{"compound": "VPd3", "space_group": "P63/mmc", "method": "r2SCAN meta-GGA", "cell volume per atom [Å³/atom]": 14.5, "measured": "VPd3 (I4/mmm): volume = 14.34 Å³/atom (diffraction)"}
{"compound": "AsBZr2", "space_group": "No. 63", "method": "HSE06 hybrid DFT", "ΘD (elastic) [K]": 485.6}
{"compound": "Xe", "space_group": "No. 194", "system": "at 3 GPa", "method": "PET-OMat-S+D3(BJ) (machine-learned potential)", "lowest optical phonon frequency at Γ (imaginary shown as negative) [cm^-1]": 33.89}
{"compound": "Si4TiV", "space_group": "No. 22", "method": "HSE06 hybrid DFT", "computed energy gap [eV]": 0.00}